Computed values

| Compound | Symmetry | Case | Functional | Remark | Result | observed |
|---|---|---|---|---|---|---|
| YSc<sub>2</sub>In<sub>2</sub>N<sub>5</sub> | R3m | - | r²SCAN | - | calculated widest band gap in the vicinity of the Fermi level 1.610 eV; calculated highest occupied to lowest unoccupied eigenvalue gap 1.610 eV | - |
| PbCd4S3Se2 | C2/m | Zn substituting for Cd (next to 3 S and 3 Se), 1 in 12 | HSE | - | calculated widest band gap in the vicinity of the Fermi level 1.175 eV; calculated highest occupied to lowest unoccupied eigenvalue gap 1.175 eV | - |
| Ga<sub>2</sub>Al<sub>3</sub>PAs<sub>4</sub> | R3m | neutral aluminum-on-phosphorus antisite defect, 70-site supercell | CAM-B3LYP | doubtful | calculated widest band gap in the vicinity of the Fermi level 3.115 eV; calculated highest occupied to lowest unoccupied eigenvalue gap 3.115 eV | - |
| CaLaCuSSe2 | Cmcm | Sc substituting for Ca, 1 in 6 | HSE | - | calculated widest band gap in the vicinity of the Fermi level 1.560 eV; calculated highest occupied to lowest unoccupied eigenvalue gap 0.000 eV | - |
| Ag<sub>6</sub>Mo<sub>2</sub>O<sub>7</sub>F<sub>3</sub>Cl | P3m1 | - | HSE | - | calculated widest band gap in the vicinity of the Fermi level 3.134 eV; calculated highest occupied to lowest unoccupied eigenvalue gap 3.134 eV | - |
| cadmium iodide | - | 2D sheet | optPBE-vdW | - | calculated widest band gap in the vicinity of the Fermi level 2.452 eV; calculated highest occupied to lowest unoccupied eigenvalue gap 2.452 eV | - |
| ZrSn3S6Se2 | P3m1 | As substituting for S (site 4 of 6), 1 in 18 | HSE06+D3(BJ) | - | calculated widest band gap in the vicinity of the Fermi level 0.667 eV; calculated highest occupied to lowest unoccupied eigenvalue gap 0.667 eV; net spin magnetic moment per cell 1 μB; maximum site-projected spin moment 0.381 μB | - |
| Sr<sub>2</sub>HgP<sub>2</sub> | Cmc2<sub>1</sub> | neutral vacant strontium site (5-fold site), 30-site supercell | HSE | - | calculated widest band gap in the vicinity of the Fermi level 1.126 eV; calculated highest occupied to lowest unoccupied eigenvalue gap 0.000 eV | - |
| MgZnSn<sub>3</sub>O<sub>8</sub> | Cm | neutral zinc-on-tin antisite defect (site 2 of 2), 26-site supercell | HSE | - | calculated widest band gap in the vicinity of the Fermi level 2.294 eV; calculated highest occupied to lowest unoccupied eigenvalue gap 0.749 eV; net spin magnetic moment per cell 2 μB; maximum site-projected spin moment 0.461 μB | - |
| HfGe<sub>3</sub>O<sub>8</sub> | P2/m | neutral vacant hafnium site, 48-site supercell | DD-r²SCANH | - | calculated widest band gap in the vicinity of the Fermi level 1.562 eV; calculated highest occupied to lowest unoccupied eigenvalue gap 1.021 eV; net spin magnetic moment per cell 4 μB; maximum site-projected spin moment 0.846 μB | - |
| Y2MnSe4 | I41/amd | S substituting for Se, 1 in 16 | r²SCAN | - | calculated widest band gap in the vicinity of the Fermi level 1.108 eV; calculated highest occupied to lowest unoccupied eigenvalue gap 1.108 eV | - |
| InGa<sub>3</sub>Al<sub>2</sub>Sb<sub>6</sub> | C2 | neutral aluminum-on-gallium antisite defect (site 2 of 3), 36-site supercell | sX-LDA | - | calculated widest band gap in the vicinity of the Fermi level 0.702 eV; calculated highest occupied to lowest unoccupied eigenvalue gap 0.702 eV | - |
| Sr2H3B5O11 | C2 | F substituting for O (site 6 of 6), 1 in 22 | HSE | - | calculated widest band gap in the vicinity of the Fermi level 5.025 eV; calculated highest occupied to lowest unoccupied eigenvalue gap 0.900 eV; net spin magnetic moment per cell 1 μB | - |
| SrCa2TeO6 | R-3 | N substituting for O, 1 in 18 | r²SCAN | doubtful | calculated widest band gap in the vicinity of the Fermi level 1.780 eV | - |
| potassium manganese chloride | P-1 | chromium substitutional on manganese, site fraction 1/6 | DD-RSH-CAM | - | calculated widest band gap in the vicinity of the Fermi level 7.972 eV; calculated highest occupied to lowest unoccupied eigenvalue gap 7.972 eV; net spin magnetic moment per cell 1 μB; maximum site-projected spin moment 4.594 μB | - |
| UCdO4 | R-3m | Ag substituting for Cd, 1 in 4 | PBEsol+SOC | - | calculated widest band gap in the vicinity of the Fermi level 0.922 eV; calculated highest occupied to lowest unoccupied eigenvalue gap 0.261 eV | - |
| Pb<sub>7</sub>S<sub>4</sub>Se<sub>3</sub> | P1 | tellurium substitutional on selenium (site 2 of 3), site fraction 1/6 | HISS+SOC | - | calculated widest band gap in the vicinity of the Fermi level 0.235 eV; calculated highest occupied to lowest unoccupied eigenvalue gap 0.235 eV | - |
| Sc<sub>3</sub>In<sub>3</sub>Ga<sub>2</sub>N<sub>8</sub> | C2/m | neutral indium-on-scandium antisite defect (site 2 of 2), 48-site supercell | evGW0@r²SCAN | - | calculated widest band gap in the vicinity of the Fermi level 2.187 eV; calculated highest occupied to lowest unoccupied eigenvalue gap 2.187 eV | - |
| Pb<sub>3</sub>CdSSe<sub>3</sub> | - | 2D sheet | HSE | - | calculated widest band gap in the vicinity of the Fermi level 1.762 eV; calculated highest occupied to lowest unoccupied eigenvalue gap 1.762 eV | - |
| tetragonal strontium titanate | I4/mcm | yttrium substitutional on strontium, site fraction 1/8 | r²SCAN | - | calculated widest band gap in the vicinity of the Fermi level 2.616 eV; calculated highest occupied to lowest unoccupied eigenvalue gap 0.000 eV | SrTiO3 (perovskite, I4/mcm): band gap = 3.25 eV (single crystal, 8 K, time-gated photoluminescence) |
| copper(I) tetracyanoborate | P-43m | vanadium substitutional on copper, site fraction 1/4 | HSE12s | doubtful: the run may have ended in a false, metastable or unconverged electronic or spin state | calculated widest band gap in the vicinity of the Fermi level 2.093 eV | - |
| ordered HfS<sub>0.5</sub>Se<sub>1.5</sub> | P3m1 | tantalum substitutional on hafnium (next to 3 S and 3 Se), site fraction 1/8 | r²SCAN+D3(BJ) | doubtful | calculated widest band gap in the vicinity of the Fermi level 0.246 eV | undoped HfS0.5Se1.5 (alloy, P-3m1): band gap = 1.35 eV (300 K, optical absorption edge) |
| CoMnO3 | R-3 | V substituting for Mn, 1 in 8 | r²SCANh | doubtful | calculated widest band gap in the vicinity of the Fermi level 1.552 eV | - |
| AgC4N3 | Ima2 | - | LDA+U | - | calculated widest band gap in the vicinity of the Fermi level 3.281 eV; calculated highest occupied to lowest unoccupied eigenvalue gap 3.281 eV | - |
| OsGa<sub>2</sub> | Fddd | neutral vacant gallium site, 36-site supercell | HSE | - | calculated widest band gap in the vicinity of the Fermi level 0.927 eV; calculated highest occupied to lowest unoccupied eigenvalue gap 0.000 eV | - |
| NaGeP | R3m | - | HSE | - | calculated widest band gap in the vicinity of the Fermi level 1.156 eV; calculated highest occupied to lowest unoccupied eigenvalue gap 1.156 eV | - |
| reidite (zirconium silicate) | - | gallium substitutional on silicon, site fraction 1/10 | HSE | - | calculated widest band gap in the vicinity of the Fermi level 5.610 eV; calculated highest occupied to lowest unoccupied eigenvalue gap 0.090 eV; net spin magnetic moment per cell 1 μB; maximum site-projected spin moment 0.105 μB | undoped ZrSiO4 (phase not stated): band gap = 6.5 eV (approximate) |
| Zr<sub>3</sub>SnO<sub>8</sub> | P-43m | - | r²SCAN | - | calculated widest band gap in the vicinity of the Fermi level 4.630 eV; calculated highest occupied to lowest unoccupied eigenvalue gap 4.630 eV | - |
| MgScNO | P4/mmm | - | HSE | - | calculated widest band gap in the vicinity of the Fermi level 1.998 eV; calculated highest occupied to lowest unoccupied eigenvalue gap 1.998 eV | - |
| scheelite-type calcium tungstate | - | lead substitutional on calcium, dopant: Pb, 25% | GGA-PBEsol | - | calculated widest band gap in the vicinity of the Fermi level 3.528 eV; calculated highest occupied to lowest unoccupied eigenvalue gap 3.528 eV | - |
| ordered Ga<sub>0.75</sub>Al<sub>0.25</sub>P | P-1 | neutral phosphorus interstitial, 32-site supercell | MVS | doubtful: the moment doesn't fit the electron count, so bands are partly filled on this k-mesh | calculated widest band gap in the vicinity of the Fermi level 0.275 eV; calculated highest occupied to lowest unoccupied eigenvalue gap 0.000 eV | - |
| ordered In<sub>0.5</sub>Al<sub>0.5</sub>Sb | R3m | zinc substitutional on aluminum (site 2 of 2), site fraction 1/8 | rVV10 | - | calculated widest band gap in the vicinity of the Fermi level 0.202 eV; calculated highest occupied to lowest unoccupied eigenvalue gap 0.000 eV | - |